First-principles data

The (210) facet of Al2 Li1 Rh1 (space group Fm-3m, cubic) was studied in r2SCAN+rVV10, where its surface energy equals 1.80 J m-2.
Within a learned potential, on a structure that the potential relaxed and DFT didn't, Rh4Bi4Sb3Te (space group P1) is found to have a MLIP-relaxed volume (no DFT relaxation) of 22.99 Å3/atom, a MLIP formation energy (MLIP-relaxed structure, no DFT relaxation) of -0.363 eV per atom and a MLP-predicted formation energy with respect to competing phases for a structure relaxed by the MLP only, without DFT of 31 meV atom⁻¹.
Within r2SCAN+rVV10, Ac4 Br1 O8 Sb1 Si2 (space group P21/m, monoclinic) is found to have a shear modulus G of 43 GPa and a Young's modulus E of 112 GPa.
Within HSE, As2 Ga1 In2 Li1 Te2 (space group P-4m2, tetragonal) is found to have a theoretical lowest direct bandgap of 1.21 eV and a theoretical SOC-corrected band gap of 1.02 eV.
Mn1 Ru1 Te4 (space group P2/m, monoclinic) was studied in r²SCAN, where its formation enthalpy equals -0.33 eV per atom.
Gd1 O28 Sn2 Ta1 V8 (space group P21/c, monoclinic) was studied in HSE, where its theoretical lowest direct bandgap equals 4.02 eV.
The (111) facet of Al1 Ni1 Pt2 (space group P4/mmm, tetragonal) was studied in RPBE, where its DFT-RPBE adsorption energy E_ads of O equals 0.34 eV, its DFT-RPBE CO adsorption energy equals -1.46 eV and its difference in adsorption energy (O minus CO) calculated with the RPBE functional equals 1.80 eV.
Hf4Tl2GaN2 (space group P-6m2) was studied in r²SCAN, where its average volume per atom equals 17.5 Å3/atom.
Within HSE, Ag1 Al2 Na1 Se4 (space group I-4, tetragonal) is found to have a theoretical E_gap of 2.84 eV.
zinc tantalate (space group C2, monoclinic) was studied in GGA-PBEsol, where its average volume per atom equals 12.3 Å3/atom. Experiment gives ZnTa2O6 (Pbcn) a volume of 11.32 Å³/atom (diffraction).
Au1 Cd1 Zr1 (space group Pnma, orthorhombic) was studied in r²SCAN (remark: the magnetic order is undecided), where its magnetization M equals 0.00 μ_B/atom.
Cu1 Ga1 S1 Te1 (space group Cc, monoclinic) was studied in HSE06 with spin-orbit coupling, where its offset of the lowest direct bandgap above the fundamental bandgap (HSE06 hybrid functional with spin–orbit interaction) equals 0.00 eV and its spin–orbit lowering of the HSE06 gap Eg equals 0.08 eV.
Cs1 N40 Si20 Ti2 W8 (space group Pm, monoclinic) was studied in r²SCAN (remark: the magnetic order is undecided), where its magnetization M equals 0.01 μ_B/atom.
Within DD-r2SCANH with spin-orbit coupling, LiTlAgInS4 (space group I-4) is found to have a theoretical E_gap of 1.96 eV.
The (112) surface of Zr3Ru4Bi (space group P4/mmm) was studied in r2SCAN+rVV10, where its surface energy equals 1.84 J m-2.
Within r²SCAN, the (0001) facet of S1 Te1 W1 (space group P63mc, hexagonal) (remark: may be polar) is found to have a surface energy of 0.11 J m-2.
Within r2SCAN+rVV10, Be1 S4 Zn3 (space group P-43m, cubic) is found to have an average volume per atom of 18.0 Å3/atom.
Within HSE, Ca2 O8 Si3 (space group P-1, triclinic) is found to have a theoretical E_gap of 6.14 eV.
Within r²SCAN, the (10-14) surface of CeSc3In4(BO3)8 (space group R-3) (remark: may be polar) is found to have a surface energy of 1.13 J m-2.
Within HSE, cubic tin(II) tungstate is found to have a theoretical lowest direct bandgap of 4.75 eV and a theoretical SOC-corrected band gap of 4.55 eV. Experimentally, it has a band gap of 2.7 eV (β (cubic), direct, approximate) and a band gap of 2.6 eV (β, cubic).
calcium thioaluminate (space group I422, tetragonal) was studied in an estimate of Ce³⁺'s light (r2SCAN+U ΔSCF and a learned potential's force constants, scaled to measurement), where its predicted energy of the 5d–4f luminescence of Ce³⁺ equals 3.15 eV.
Within r²SCAN, In1 Ir1 Sm1 (space group P-62m, hexagonal) is found to have an average volume per atom of 21.9 Å3/atom.
Within r2SCAN+U, Cu3 Nb2 O8 (space group P-1, triclinic) is found to have an average volume per atom of 11.5 Å3/atom.
Within r²SCAN, Sr2Au2O7 (space group Imma) is found to have a shear modulus G of 64 GPa and a Young's modulus E of 167 GPa.